orthorhombic Ru2Si (Pnma, orthorhombic) by PBEsol => density of states within about 0.4 eV of the Fermi level 0.771 states/eV per atom
trigonal Hf2NbCN2 (P3m1, trigonal), neutral C vacancy, 24-atom cell, from the pure elements by LAK (remark: doubtful: it includes the strain energy of another functional's geometry) => defect formation energy 1.60 eV
trigonal AgCu(11-20) (P3m1, trigonal), 5.5 Å film by LDA (remark: doubtful: it includes the strain energy of another functional's geometry) => surface energy 1.46 J/m²
trigonal TaWS2Se2 (P3m1, trigonal), Br replacing Se (next to 3 W), 1 in 8 by r2SCAN+rVV10 (remark: doubtful: the cells may differ in a second way, such as a distortion that only some of them made, so their differences needn't come from the stated change) => density of states within about 0.4 eV of the Fermi level 0.383 states/eV per atom
wurtzite GaN(10-10), 8.3 Å film by PBEsol => ionization potential 5.73 eV [observed: GaN (P63mc): ionisation energy 7.5 eV (p-type; sum of electron affinity and band gap)]
tetragonal SnSb (I-4m2, tetragonal) by MACE-MPA-0 (machine-learned potential) => volume 28.5 Å³ per atom [observed: SnSb (Fm-3m): volume 28.79 Å³/atom (diffraction)]
tetragonal RhCuAl4 (I422, tetragonal), Li replacing Cu, 1 in 4 by PBEsol => substitution energy 0.60 eV
CrMnB8 (C2/m), (100) surface, 10.8 Å film by PBE => surface energy 3.73 J/m²
FeSi-type CrSi(001), 9.1 Å film by LDA (remark: doubtful) => work function 4.61 eV [observed: CrSi (P213): work function 3.47 eV (298 K)]
tetragonal NbAs(100) (I4_1md, tetragonal), 3.4 Å film by PBEsol => work function 4.90 eV
tetragonal LaRhGe3 (I4mm, tetragonal) by revPBE (remark: doubtful: it includes the strain energy of another functional's geometry) => energy of formation -0.74 eV per atom
NbMnGe4 (C2/m) by MACE-MPA-0 (machine-learned potential) => energy of formation -0.10 eV per atom
monoclinic Sn2S3Se (C2/m, monoclinic), 2D form, 1 layer by LDA => mean electron mass 0.35 electron masses
tetragonal MnHg2S3 (I-4m2, tetragonal), Tl replacing Hg, 1 in 8 by AM05 (remark: doubtful) => net spin moment of the cell 0.104 μB, largest spin moment on one atom 4.186 μB
trigonal Hg2SSe (P3m1, trigonal), neutral S vacancy, 36-atom cell, from the pure elements by PET-MAD-S 1.6 (machine-learned potential) => defect formation energy 1.29 eV
trigonal SnGe2(11-20) (P3m1, trigonal), 4.2 Å film, hydrogen-capped by PBE => calculated smallest direct gap 1.959 eV